Benchmark for SbSBr (Pnma)

Volume. Calculations give 26.06 Å³/atom with PBE+D3(BJ), 28.33 Å³/atom with DFT (r2SCAN), 31.04 Å³/atom with DFT (PBE), 28.21 Å³/atom with r²SCAN-L, 24 Å³/atom with PET-OMAD-S+D3(BJ) (machine-learned potential), 24.69 Å³/atom with DFT (LDA), 29.07 Å³/atom with hybrid DFT (HSE06), 26.89 Å³/atom with r²SCAN+D3, 26.2 Å³/atom with DFT (PBEsol), 26.41 Å³/atom with vdW-DF3-opt2, 27.35 Å³/atom with optB88-vdW, 26.12 Å³/atom with PBE+D3, 29.61 Å³/atom with PBE0 and 26.59 Å³/atom with HSEsol. In the lab it is 26.01 Å³/atom (diffraction), 26.75 Å³/atom (diffraction) and 26.18 Å³/atom (diffraction).

Band gap. Calculations give 2.39 eV with hybrid DFT (HSE06), 2.55 eV with DD-r²SCANH with spin-orbit coupling, on the r²SCAN+rVV10 structure, 2.30 eV with HSE06 with spin-orbit coupling, on the r²SCAN+rVV10 structure, 2.03 eV with DFT (r2SCAN), 1.67 eV with DFT (PBE), 2.39 eV with HSE06, on the r²SCAN+rVV10 structure, 1.50 eV with DFT (LDA), 1.60 eV with PBE+D4, 2.55 eV with G0W0 with spin-orbit coupling, 1.62 eV with PBE+D3(BJ), 1.90 eV with r²SCAN with spin-orbit coupling, on the r²SCAN+rVV10 structure, 1.58 eV with rVV10, 2.65 eV with GW (G0W0 from r²SCAN) and 1.91 eV with r²SCAN+D3(BJ). Experiment gives 2.2 eV (single crystal, photoconductivity spectrum).

Density. Calculations give 4.828 g/cm³ with r²SCAN+D3(BJ), 4.965 g/cm³ with PBE+D3(BJ), 4.76 g/cm³ with r²SCAN+D4, 4.86 g/cm³ with optB86b-vdW, 4.17 g/cm³ with DFT (PBE), 4.83 g/cm³ with r²SCAN+rVV10 and 5.13 g/cm³ with HSE06+D3. In the lab it is 4.94 g/cm³ (298 K, X-ray).